OsGaAl (space group Fdd2), (110) surface by DFT-r2SCAN => specific surface energy 2.13 J/m2
Hg2Mo3I7Br (space group P-1, #2) by DFT-HSE06 => computed lowest direct bandgap 2.25 eV
HfAuIn(311) slab (space group F-43m, #216) by DFT-PBEsol (remark: may be polar) => specific surface energy 1.75 J/m2
CdI2-type silicon disulfide by DFT-HSE06 => computed energy gap 2.23 eV
tetragonal hafnia by DFT-HSE06 => computed energy gap 6.34 eV; vs experiment: HfO2 (monoclinic, P21/c): band gap = 6.0 eV (approximate)
NaMg15Zn16HTe31 (space group Cm, #8) by HSEsol => computed energy gap 2.25 eV
tetragonal copper(I) sulfide by r²SCANh => computed lowest direct bandgap 1.71 eV, mass density 6.00 g/cm3, formation energy with respect to competing phases 10 meV/atom; vs experiment: density = 5.93 g/cm³ (tetragonal, quenched high-pressure form, specific gravity); Cu2S (γ): smallest direct gap = 1.83 eV (film, 300 K, transmission and reflection)
SrSO4 (strontium sulfate) (space group I41/a, #88) by DFT-r2SCAN => mass density 3.98 g/cm3, formation energy with respect to competing phases 37 meV/atom, cohesion energy 5.07 eV atom⁻¹; vs experiment: SrSO4 (Pnma): density = 3.96 g/cm³ (288 to 298 K)
CsLa3In2Se6 (space group P-1, #2) by DFT-r2SCAN => compression modulus 17 GPa
Ni2PtGa3(210) slab (space group P212121, #19), no spin by DFT-r2SCAN => specific surface energy 1.48 J/m2
SrLa7Cr4Ru4O24 (space group P1) by DFT-r2SCAN => ΔE_f -2.74 eV atom⁻¹
Mn2CrSbO6 (space group P21) by r²SCAN+U => highest magnetic moment on any atom 4.07 μB, magnetization 0.00 T, min(E_non-FM) − E_FM -47 meV per magnetic atom; vs experiment: Mn2CrSbO6 (P21/c): ordered moment = 4.8 μB (for Mn, 2 K, neutron powder diffraction)